Crystal, Space group, System, measured, Theory, Remark, Result
GaBN₂, No. 115, -, -, DFT (PBEsol), -, hole mass (harmonic mean over directions) 0.539 m_e
CuMgO₂, No. 156, -, -, MACE-MPA-0 (machine-learned potential), -, elastic constant C44 24.92 GPa
Ta2NbN3, R32, -, -, revPBE, -, volume 11 Å³ per atom
antifluorite dipotassium selenide, No. 225, -, -, GW (G0W0 from PBEsol), -, calculated smallest direct gap 3.679 eV
VNa₃As₂Cl₂, No. 42, at p = 2 GPa, -, GW (G0W0 from PBE), -, calculated smallest direct gap 1.403 eV
Ga2S2Te, I41md, +3.6% biaxial strain in the (001) plane, -, r2SCAN+D3(BJ), -, electron effective mass 0.51 electron masses
HfTiZr2O8, I-42m, -0.75% biaxial strain in the (110) plane, -, DFT (PBE), -, "energy relative to the unstrained cell 0.629 meV/atom; mean in-plane stress, positive in tension -1.042 GPa"
hafnium disulphide, -, "freestanding sheet, under an in-plane biaxial strain of +0.75%", -, DFT (PBEsol), -, ionization energy 6.4 eV
Sn₃As₄, No. 176, -, -, PET-OMAD-S (machine-learned potential), -, volume 31 Å³ per atom
TiHfPb₂O₆, No. 99, -, -, MACE-MPA-0 (machine-learned potential), -, lowest optical phonon at the zone centre (negative if imaginary) 18.22 cm⁻¹
Ta, I4/mmm, -, Ta (P-421m): volume = 18.41 Å³/atom (diffraction), r2SCAN+rVV10, -, volume 18 Å³ per atom
Al₂GaAs₃, No. 44, -, -, HSE06@PBE, -, calculated smallest direct gap 1.942 eV
Al₂Ba₃Si₂, No. 71, "biaxial ε∥ = -1.5%, (100) plane", unstrained Al2Ba3Si2 (Immm): volume = 29.86 Å³/atom (diffraction), DFT (r2SCAN), -, volume 31 Å³ per atom
WTi3Si2Ge2, Pm, -2.4% biaxial strain in the (001) plane, -, DFT (r2SCAN), -, volume 15 Å³ per atom
NiO, Fm-3m, -, volume = 9.11 Å³/atom (diffraction), DFT (PBE), not the ground state; doubtful, volume 9 Å³ per atom
AlGa₃P₄, No. 38, at p = 1.5 GPa, -, DFT (PBEsol), -, hole mass (harmonic mean over directions) 0.241 m_e